compound & symmetry & case & theory & remark & result & measured \\
\hline
GaAl₂As₃ & P3m1, No. 156 & Mg dopant on a Ga site (MgGa), 1 in 4 & DFT-HSE06 & doubtful & largest spin moment on one atom 0.000 μB & - \\
LiCrSSe & R3m, No. 160 & - & DFT-r2SCAN & - & largest spin moment on one atom 3.060 μB & - \\
CoCrS₂Br₂ & Pmm2, No. 25 & - & DFT (LDA) & - & largest spin moment on one atom 2.699 μB & - \\
HfVSe₄ & C2/m, No. 12 & two-dimensional crystal, 1 layer & DFT-HSE06 & - & largest spin moment on one atom 1.663 μB & - \\
LiGdSe₂ & R3̄m, No. 166 & (112̄0) facet, 6.1 Å film & DFT-PBEsol & - & largest spin moment on one atom 6.894 μB & - \\
CrTaO₄ & Cmmm, No. 65 & - & DFT-PBE & - & largest spin moment on one atom 2.391 μB; shear modulus (Hill average) 102.2 GPa; Young's modulus (Hill average) 264.6 GPa; Poisson's ratio (Hill average) 0.295; longitudinal speed of sound in a polycrystal 6.878 km/s; transverse speed of sound in a polycrystal 3.710 km/s & CrTaO4 (alloy, P42/mnm): shear modulus 107 GPa, Young's modulus 268 GPa \\
half-Heusler MnPtSb & - & (110) facet, 6.6 Å film & DFT-PBEsol & - & largest spin moment on one atom 4.266 μB & - \\
Fe2CoNi & P4/mmm & (110) surface, 6.1 Å film & BLYP & - & largest spin moment on one atom 2.853 μB & - \\
HfTi₂VO₈ & P1̄, No. 2 & - & HSE06+D3(BJ)-ATM & - & largest spin moment on one atom 0.810 μB & - \\
NiTiCl₆ & R3, No. 146 & two-dimensional crystal, 2 layers & rev-vdW-DF2 & - & largest spin moment on one atom 1.391 μB & - \\
Ti₃VO₈ & Pm, No. 6 & - & PBE+U & - & largest spin moment on one atom 1.010 μB & - \\
ordered V₂CoNiSi₀.₅Ge₁.₅ & Fmm2, No. 42 & - & DFT-r2SCAN & - & largest spin moment on one atom 0.861 μB & - \\